First-principles data

According to PBE+D3(BJ), an ultrathin sheet of InGaSe2 (remark: doubtful) has an EA of 4.4 eV.

At the DFT-PBEsol level, an ultrathin sheet of ZrSeTe (two layers, parallel, Se over Te) shows a work function φ of 5.0 eV.

According to rVV10, an ultrathin sheet of GaSe (two layers, parallel, Se over Se) has an ionization energy of 5.7 eV.

At the r2SCAN+D3(BJ) level, a sheet of In2S3 (remark: doubtful: it includes the strain energy of another functional's geometry) shows an E_f of -0.8 eV atom⁻¹.

According to DFT-PBEsol, CrFe (No. 123) (3 + 3 superlattice) has a volumetric mass density of 8.180 g cm⁻³, an average nearest-neighbour interatomic distance of 2.420 Å, a unit cell dimension a of 2.813 Å, a unit-cell edge length c of 8.301 Å, an average distance d_avg from Cr to the 8 nearest atoms of 2.421 Å and an average distance d_avg from Fe to the 8 nearest atoms of 2.425 Å.

According to PET-OMAD-S (machine-learned potential), Li4Ag2BiSb (No. 115) (3 + 3 superlattice) has a cell volume per atom of 18 Å³/atom.

At the DFT-PBEsol level, W6ReMo (No. 10) (2 + 2 superlattice) shows a density of states within about 0.4 eV of the Fermi energy of 0.606 states/eV per atom.

According to PET-MAD-S 1.6 (machine-learned potential), AlInB2Sb4 (No. 115) (1 + 1 superlattice) has a K0 of 66 GPa.

At the DFT-PBEsol level, Ti2Nb2Si3Pd (No. 47) shows a cell volume per atom of 15 Å³/atom.

According to PBE+D3(BJ), HfSSe (No. 156) has a modulus of rigidity (Hill average) of 27.56 GPa, an aggregate Young's modulus Y (VRH) of 66.72 GPa, a single-crystal elastic constant C11 of 132.9 GPa, a single-crystal elastic constant C12 of 25.63 GPa, a single-crystal elastic constant C13 of 8.74 GPa and a single-crystal elastic constant C33 of 44.98 GPa.

According to DFT-PBEsol, KInOSe (Pmm2) has an E_f of -1.1 eV atom⁻¹.

At the DFT (LDA) level, an ultrathin sheet of BP (two layers, parallel, B over a hollow) shows an adhesion energy between the two layers of 0.238 J m⁻².

According to DFT-PBE, hexagonal CdTe has a directional harmonic mean hole mass ⟨1/mh*⟩⁻¹ of 0.164 m0. In experiments on CdTe (zincblende, F-43m), the hole mass is 0.66 m_e.

According to DFT-PBEsol, InAlN2 (Cm) has a unit cell dimension a of 12.13 Å, a unit cell dimension b of 3.307 Å, a unit-cell edge length c of 5.774 Å, a volumetric mass density of 5.502 g cm⁻³, an average nearest-neighbour interatomic distance of 1.960 Å and a β (conventional cell) of 117.7 deg.

At the DFT-r2SCAN level, Al2Ga2SbAs3 (No. 156) (2 + 2 superlattice) shows a volumetric mass density of 4.612 g cm⁻³, an average nearest-neighbour interatomic distance of 2.482 Å, a unit cell dimension a of 4.082 Å, a unit-cell edge length c of 13.47 Å, an average distance d_avg from Ga to the 4 nearest atoms of 2.513 Å and an average distance d_avg from Al to the 4 nearest atoms of 2.507 Å.

At the DFT-PBEsol level, Pd2CoNiGe2Si2 (Pm) (2 + 2 superlattice) shows an average distance d_avg from Ni to the 10 nearest atoms of 2.608 Å and an average distance d_avg from Co to the 10 nearest atoms of 2.578 Å.

At the WC level, Cu2RhNiAl4 (No. 25) (remark: doubtful: it includes the strain energy of another functional's geometry) shows an E_f of -0.5 eV atom⁻¹.

According to PBE+D3(BJ), Zn2STe (No. 156) has an E_f of -0.5 eV atom⁻¹.

According to DFT-PBE, MoGeSi (No. 63) has a density of states within about 0.4 eV of the Fermi energy of 0.169 states/eV per atom.

At the DFT-PBEsol level, YNiIr (Imma) (1 + 1 superlattice) shows a volumetric mass density of 11.69 g cm⁻³, an average nearest-neighbour interatomic distance of 2.684 Å, a unit cell dimension a of 5.013 Å, a unit cell dimension b of 5.319 Å, a unit-cell edge length c of 7.239 Å and an average distance d_avg from Ir to the 6 nearest atoms of 2.601 Å.

At the PET-OMat-S (machine-learned potential) level, Co3Ag (No. 194) shows an E_f of 0.3 eV atom⁻¹.

At the WC level, LaScLu2O6 (No. 156) (1 + 1 superlattice) (remark: doubtful: it includes the strain energy of another functional's geometry) shows an E_f of -3.5 eV atom⁻¹.

According to DFT-r2SCAN, Ti2TaNbCu4 (No. 123) has an E_f of 0.1 eV atom⁻¹.

According to DFT-r2SCAN, WTeO6 (No. 148) (1 + 1 superlattice) (remark: doubtful: it includes the strain energy of another functional's geometry) has an E_f of -1.6 eV atom⁻¹.

According to DFT (LDA), Cr (Im-3m) has a cell volume per atom of 11 Å³/atom. In the lab, Cr (Im-3m) shows a volume of 11.99 Å³/atom (diffraction).

According to DFT-PBEsol, GaAlAs2 (No. 8) has a directional harmonic mean hole mass ⟨1/mh*⟩⁻¹ of 0.157 m0.

According to DFT-PBEsol, AgCu2Sn (No. 156) has a density of states within about 0.4 eV of the Fermi energy of 0.322 states/eV per atom.

According to PBE+D3(BJ), VSnSe2S2 (No. 6) (1 + 1 superlattice) has an E_f of -0.5 eV atom⁻¹.

At the optB88-vdW level, an ultrathin sheet of ZrS2 (two layers, turned 180°, S over S) shows an adhesion energy between the two layers of 0.271 J m⁻².

At the DFT-PBEsol level, Ir shows a volumetric mass density of 22.67 g cm⁻³, an average nearest-neighbour interatomic distance of 2.711 Å, a unit cell dimension a of 3.833 Å and an average distance d_avg from Ir to the 12 nearest atoms of 2.711 Å. Experimentally, it has a density of 22.5 g/cm³ (cubic) and a = 3.839 Å (293 K).

According to PET-OMat-S (machine-learned potential), Pt (Fm-3m) has a cell volume per atom of 16 Å³/atom. When it is measured, the volume is 15.09 Å³/atom (diffraction).

According to PET-OMat-S (machine-learned potential), MnFeCoNi (No. 47) (2 + 2 superlattice) has a modulus of rigidity (Hill average) of 51.05 GPa, an aggregate Young's modulus Y (VRH) of 137.7 GPa, a VRH Poisson's ratio of 0.349, a polycrystalline longitudinal elastic wave velocity vl of 5.163 km/s, an isotropic aggregate VS of 2.486 km/s and a Debye temperature from elastic constants of 368.9 K. Measurements on MnFeCoNi (Fm-3m) find a shear modulus of 77 GPa (polycrystal) and a Poisson's ratio of 0.22 (polycrystal).